Computed values

Within HSE06@PBE, ZrHfSiO6 in P2 is found to have a calculated smallest direct gap of 6.475 eV.
TiSiO4 in P2 (+3% uniaxial strain along [001]) was studied in HSE, where its calculated smallest direct gap equals 5.714 eV.
ordered In₀.₇₅Ga₀.₂₅Te₀.₅Se₀.₅ in Cm, #8 (-1% uniaxial strain along [100]) was studied in r²SCAN+rVV10, where its calculated smallest direct gap equals 0.431 eV.
rutile-type SiO₂ was studied in PBEsol+D3(BJ), where its calculated smallest direct gap equals 5.570 eV. Experiment gives it an optical gap of 8.75 eV (single crystal, 290 K, optical absorption threshold).
InF₃ in R-3c, #167 was studied in HSE06@PBE, where its calculated smallest direct gap equals 6.396 eV. In the lab, it shows a band gap of 8.2 eV.
ordered W₀.₇₅Mo₀.₂₅O₃ in P4mm, #99 (+2% biaxial strain in the (001) plane, other dimensions held) was studied in GGA-PBEsol (remark: doubtful: the gap is so narrow that the bands may be crossed or inverted), where its calculated smallest direct gap equals 0.124 eV.
BaTiO₃ in Amm2, #38 (+1.2% biaxial strain in the (100) plane) was studied in GW (G0W0@PBEsol), where its calculated smallest direct gap equals 4.820 eV. Experiment gives unstrained BaTiO3 (tetragonal, P4mm) a smallest direct gap of 3.05 eV (single crystal, 298 K, from k^2 extrapolation, optical absorption edge).
Ga5AlP2As4 in R3 was studied in HSE06@PBE, where its calculated smallest direct gap equals 1.610 eV.
Within PBE0@PBE, ordered Hf₀.₅Zr₀.₅O₂ in Pmmn, #59 (-0.75% biaxial strain in the (001) plane) is found to have a calculated smallest direct gap of 7.060 eV.
Within r²SCAN, an isolated sheet of CaCl₂ (-1.2% biaxial strain in its plane) is found to have a calculated smallest direct gap of 6.684 eV.
Within GGA-PBE, CO₂ in P4₂/mnm, #136 (at 4 GPa) is found to have a calculated smallest direct gap of 1.347 eV.
Within HSE06@PBE, ordered ZnS₀.₅Se₀.₅ in P3m1, #156 is found to have a calculated smallest direct gap of 2.496 eV.
Si₂C₃ in I-4m2, #119 (+2.4% uniaxial strain along [001], other dimensions held) was studied in LAK, where its calculated smallest direct gap equals 2.460 eV.
Within PBE0@PBE, Na₄SnO₄ in P-1, #2 (+2% uniaxial strain along [001]) is found to have a calculated smallest direct gap of 4.356 eV.
Within GGA-PBEsol, ordered In₀.₅Al₀.₅N in Cm, #8 (+0.8% biaxial strain in the (001) plane) is found to have a calculated smallest direct gap of 1.106 eV. When In0.5Al0.5N (alloy, wurtzite, P63mc) is measured, the optical gap is 2.56 eV (film, sputtered on sapphire, degenerate n-type 10^20-10^21 cm-3, Burstein-Moss shifted).
Ca₂ZnN₂ in I4/mmm, #139 (+2.4% uniaxial strain along [110]) was studied in GW (G0W0@PBEsol), where its calculated smallest direct gap equals 1.936 eV. Measurements on unstrained Ca2ZnN2 (crystalline Ca2ZnN2, I4/mmm) find a smallest direct gap of 1.9 eV (powder).
HfSnS₄ in P3m1, #156 (+2% biaxial strain in the (0001) plane) was studied in GW (G0W0@LDA), where its calculated smallest direct gap equals 2.571 eV.
Within GGA-PBEsol, ordered Ga₀.₅Al₀.₅As₀.₅Sb₀.₅ in R3m, #160 is found to have a calculated smallest direct gap of 0.186 eV.
Within HSE, YScN₂ in P4/mmm, #123 (+2% uniaxial strain along [110], other dimensions held) is found to have a calculated smallest direct gap of 0.959 eV.
Within HSE, Sc₂O₃ in P6/mmm, #191 (on the lattice of Y2O3) is found to have a calculated smallest direct gap of 3.237 eV. In experiments on unstrained Sc2O3 (Ia-3), the band gap is 6.3 eV.
HfGeSi₂O₈ in I-4m2, #119 (-1% biaxial strain in the (001) plane) was studied in PBE0, where its calculated smallest direct gap equals 4.123 eV.
beta-Ge₃N₄ in P6₃/m, #176 was studied in PBE+D3(BJ), where its calculated smallest direct gap equals 1.950 eV.
Within GW (G0W0@PBE), ordered Ga₀.₅Al₁.₅O₃ in R3, #146 is found to have a calculated smallest direct gap of 7.420 eV. Measurements on Ga0.5Al1.5O3 (alloy, R-3c) find a band gap of 7.88 eV (film, XPS energy-loss onset).
Ga4TeSe3 in P3m1 (+0.5% uniaxial strain along [0001]) was studied in PBE+D3(BJ), where its calculated smallest direct gap equals 0.464 eV.